First-principles data

With r2SCAN, we obtain for intermetallic TiMn4BeGa2 (I4_1/amd, tetragonal) a largest local moment of 3.26 Bohr magnetons, a saturation magnetic polarisation Js of 1.21 T and an absolute spin polarisation at the Fermi level of 17 %.
Calculations on Ta2Ni3Si (tantalum nickel silicide) (P6_3/mmc, hexagonal) with r2SCAN yield a largest local moment of 0.57 Bohr magnetons, a saturation magnetic polarisation Js of 0.44 T, an absolute spin polarisation at the Fermi level of 5 % and a lowest energy among non-FM spin configurations, referenced to FM of 27.8 meV per magnetic atom.
Calculations on intermetallic MgMnCo4 (F-43m, cubic) with PBE yield a largest local moment of 3.51 Bohr magnetons, a saturation magnetic polarisation Js of 1.49 T, an absolute spin polarisation at the Fermi level of 69 % and a lowest energy among non-FM spin configurations, referenced to FM of 89 meV per magnetic atom.
With r2SCAN, we obtain for Ti2SiO5 (I4_1/amd, tetragonal) a largest local moment of 0.49 Bohr magnetons, a saturation magnetic polarisation Js of 0.00 T and a lowest energy among non-FM spin configurations, referenced to FM of -10 meV per magnetic atom.
Calculations on ZnMn2F6 (Immm) with r²SCAN+rVV10 yield a largest local moment of 4.34 Bohr magnetons, a saturation magnetic polarisation Js of 0.00 T and a lowest energy among non-FM spin configurations, referenced to FM of -7.2 meV per magnetic atom.
Calculations on α-MnSe (Fm-3m) with r2SCAN yield a largest local moment of 4.37 Bohr magnetons, a saturation magnetic polarisation Js of 0.00 T and a lowest energy among non-FM spin configurations, referenced to FM of -94 meV per magnetic atom.
Calculations on NbF2 (P42/mnm) with r2SCAN yield a largest local moment of 1.59 Bohr magnetons and a saturation magnetic polarisation Js of 0.78 T.
Calculations on Li5VF8 (Cmmm) with r²SCAN+U (remark: the magnetic order is undecided) yield a largest local moment of 1.51 Bohr magnetons, a saturation magnetic polarisation Js of 0.17 T and a lowest energy among non-FM spin configurations, referenced to FM of 0.0 meV per magnetic atom.
Calculations on CoPdF6 (R-3) with r²SCAN+U yield a largest local moment of 2.64 Bohr magnetons, a saturation magnetic polarisation Js of 0.36 T and a lowest energy among non-FM spin configurations, referenced to FM of 1 meV per magnetic atom.
With r2SCAN, we obtain for Na3FeF6 (sodium iron fluoride) (P2_1/c, monoclinic) (remark: the magnetic order is undecided) a largest local moment of 4.03 Bohr magnetons, a saturation magnetic polarisation Js of 0.00 T and a lowest energy among non-FM spin configurations, referenced to FM of 0.0 meV per magnetic atom.
Calculations on Ca3MgCo2Ni6 (Pm) with r2SCAN yield a largest local moment of 1.77 Bohr magnetons, a saturation magnetic polarisation Js of 0.31 T, an absolute spin polarisation at the Fermi level of 41 % and a lowest energy among non-FM spin configurations, referenced to FM of 69 meV per magnetic atom.
With r2SCAN, we obtain for AgUF6 (silver uranium fluoride) (P4_2/mcm, tetragonal) a largest local moment of 0.88 Bohr magnetons, a saturation magnetic polarisation Js of 0.00 T and a lowest energy among non-FM spin configurations, referenced to FM of -3.1 meV per magnetic atom.
Calculations on NaGd5S8 (sodium gadolinium sulfide) (I-4, tetragonal) with PBE yield a largest local moment of 6.89 Bohr magnetons, a saturation magnetic polarisation Js of 0.27 T and a lowest energy among non-FM spin configurations, referenced to FM of -5.9 meV per magnetic atom.
With r²SCANh, we obtain for CuCrF6 (R-3) a largest local moment of 2.28 Bohr magnetons and a saturation magnetic polarisation Js of 0.13 T.
Calculations on LiMg2MnO4 (C2/c) with r²SCAN+U yield a largest local moment of 3.47 Bohr magnetons, a saturation magnetic polarisation Js of 0.64 T, an absolute spin polarisation at the Fermi level of 100 % and a lowest energy among non-FM spin configurations, referenced to FM of 11.3 meV per magnetic atom.
Calculations on Ba2BiCuO6 (barium bismuth copper oxide) (Fm-3m, cubic) with r2SCAN yield a largest local moment of 0.68 Bohr magnetons, a saturation magnetic polarisation Js of 0.00 T, an absolute spin polarisation at the Fermi level of 0.0 % and a lowest energy among non-FM spin configurations, referenced to FM of -55 meV per magnetic atom.
With r2SCAN, we obtain for Na6Ru3O10 (sodium ruthenium oxide) (P1, triclinic) a largest local moment of 1.41 Bohr magnetons.
With r²SCAN+rVV10, we obtain for K2MnS2 (Ibam) a largest local moment of 4.03 Bohr magnetons, a saturation magnetic polarisation Js of 0.00 T and a lowest energy among non-FM spin configurations, referenced to FM of -215 meV per magnetic atom. In experiments on it, the ordered moment is 2.279 μB (orthorhombic K2MnS2 type, single crystal, for Mn, 4 K, single-crystal neutron diffraction).
Calculations on Pd3F8 (C2/m) with r2SCAN yield a largest local moment of 1.19 Bohr magnetons and a saturation magnetic polarisation Js of 0.00 T.
With r2SCAN, we obtain for LiCo4O8 (lithium cobalt oxide) (F-43m, cubic) a largest local moment of 0.49 Bohr magnetons, a saturation magnetic polarisation Js of 0.28 T, an absolute spin polarisation at the Fermi level of 100 % and a lowest energy among non-FM spin configurations, referenced to FM of 17 meV per magnetic atom.
With r²SCAN+rVV10, we obtain for Sr3Mn2N4 (strontium manganese nitride) (C2, monoclinic) a largest local moment of 3.18 Bohr magnetons, a saturation magnetic polarisation Js of 0.00 T, an absolute spin polarisation at the Fermi level of 0.0 % and a lowest energy among non-FM spin configurations, referenced to FM of -239 meV per magnetic atom.
Calculations on NiCr2TiO6 (R3) with r²SCAN+U yield a largest local moment of 2.47 Bohr magnetons, a saturation magnetic polarisation Js of 0.47 T and a lowest energy among non-FM spin configurations, referenced to FM of -23 meV per magnetic atom.
Calculations on Cs2CuCl4 (cesium copper chloride) (Pnma, orthorhombic) with r²SCAN+rVV10 (remark: the magnetic order is undecided) yield a largest local moment of 0.58 Bohr magnetons, a saturation magnetic polarisation Js of 0.00 T and a lowest energy among non-FM spin configurations, referenced to FM of -1 meV per magnetic atom. As measured, Cs2CuCl4 (I4/mmm) has a saturation moment per atom of 0.1457 μB (along c, 2 K, magnetometry).
Calculations on Rb2FeAuF6 (C2/m) with r²SCAN+U yield a largest local moment of 4.03 Bohr magnetons, a saturation magnetic polarisation Js of 0.00 T and a lowest energy among non-FM spin configurations, referenced to FM of -4.6 meV per magnetic atom.